{"compound": "Sm2O3", "space_group": "C2/m", "experiment": "bulk modulus = 153 GPa (powder, pressure-volume equation of state)", "method": "DFT (r2SCAN)", "remark": "4f levels left out", "first-order pressure coefficient of the electronic gap [meV/GPa]": 20.5, "computed derivative of the band gap with respect to ln V [eV]": -2.83, "computed volume deformation potential of the minimum direct band gap [eV]": -2.36, "bulk modulus (K) [GPa]": 138}
{"compound": "Li3InRh2O6", "space_group": "No. 12", "method": "DFT (r2SCAN)", "splitting of the top two valence bands [eV]": 0.01}